{"compound": "RbLi₅Bi₂", "space_group": "P3m1", "method": "HSE06 hybrid DFT", "theoretical bandgap [eV]": 0.3}
{"compound": "Ga2S2Se", "space_group": "I41md", "method": "evGW0@r2SCAN", "theoretical bandgap [eV]": 4.2}
{"compound": "SrIn2O4", "space_group": "P21/m", "method": "AM05", "theoretical bandgap [eV]": 2.1, "experimental value": "SrIn2O4 (tunnel structure, Pnma): band gap 3.6 eV"}
{"compound": "WRu₂Ag", "space_group": "Ama2", "method": "HSE06 hybrid DFT", "theoretical bandgap [eV]": 0.0}
{"compound": "Sc2ZnGeN4", "space_group": "I-4", "system": "+0.8% biaxial strain in the (110) plane", "method": "r2SCAN meta-GGA", "theoretical bandgap [eV]": 3.1}
{"compound": "TiGe₃O₈", "space_group": "C2/m", "method": "HSE06 hybrid DFT", "theoretical bandgap [eV]": 3.6}
{"compound": "CaO₄Br₂", "space_group": "Ccce", "system": "on the lattice of SrO4Br2", "method": "HSE06+D3", "theoretical bandgap [eV]": 3.7}
{"compound": "Ca₂MgPd₂", "space_group": "Immm", "system": "+1.6% biaxial strain in the (001) plane", "method": "GGA-PBEsol", "theoretical bandgap [eV]": 0.0}
{"compound": "FeCo2GaC", "space_group": "P4/mmm", "method": "GGA-PBEsol", "theoretical bandgap [eV]": 0.0}
{"compound": "TmBi₂O₄Br", "space_group": "P4/mmm", "method": "HSE06 hybrid DFT", "theoretical bandgap [eV]": 0.0}
{"compound": "LaNbS₄", "space_group": "P2/c", "method": "r2SCAN meta-GGA", "theoretical bandgap [eV]": 1.2}
{"compound": "AlGa2PAs2", "space_group": "I-4m2", "method": "HSE06 hybrid DFT", "theoretical bandgap [eV]": 2.1}
{"compound": "kesterite Cu₂ZnGeS₄", "space_group": "I4̄", "system": "-1.5% biaxial strain in the (110) plane", "method": "GGA-PBEsol", "theoretical bandgap [eV]": 0.7, "experimental value": "unstrained Cu2ZnGeS4 (I-4): band gap 2.07 eV (300 K, optical transmission)"}
{"compound": "MgHgZn2Se4", "space_group": "I-42m", "method": "MS0", "theoretical bandgap [eV]": 1.4}
{"compound": "Hg₄SSe₃", "space_group": "R3̄m", "method": "rev-vdW-DF2", "theoretical bandgap [eV]": 0.0}
{"compound": "GaZn₅", "space_group": "P3̄m1", "system": "on the lattice of GaAl5", "method": "HSE12", "theoretical bandgap [eV]": 0.0}
{"compound": "BaTa₂O₆", "space_group": "P3̄1m", "system": "+0.8% biaxial strain in the (0001) plane", "method": "DD-r2SCANH", "theoretical bandgap [eV]": 6.8, "experimental value": "unstrained BaTa2O6 (orthorhombic): band gap 4.1 eV"}
{"compound": "Na₂HgSnS₄", "space_group": "I4̄", "method": "HSE06 hybrid DFT", "theoretical bandgap [eV]": 2.6}
{"compound": "Ga₃AlPAs₃", "space_group": "Pmm2", "system": "+3% biaxial strain in the (001) plane", "method": "GGA-PBEsol", "theoretical bandgap [eV]": 0.6}
{"compound": "Al2SnSe", "space_group": "I-42d", "method": "vdW-DF2", "theoretical bandgap [eV]": 0.3}
{"compound": "cinnabar (HgS)", "space_group": "P3221", "system": "-4.5% biaxial strain in the (10-10) plane", "method": "HSE06+D3(BJ)", "theoretical bandgap [eV]": 2.0, "experimental value": "unstrained HgS (α (cinnabar, hexagonal), P3121): band gap 2.0 eV"}
{"compound": "α-SnS", "space_group": "Pnma", "method": "PBE0-1/3", "theoretical bandgap [eV]": 2.4, "experimental value": "band gap 1.08 eV (orthorhombic, single crystal, 300 K, indirect, optical absorption)"}
{"compound": "Ba2CuO2F", "space_group": "R-3m", "method": "DD-r2SCANH", "theoretical bandgap [eV]": 5.0}
{"compound": "Mg₃NiO₄", "space_group": "Pm3̄m", "method": "HSE06 hybrid DFT", "theoretical bandgap [eV]": 5.1}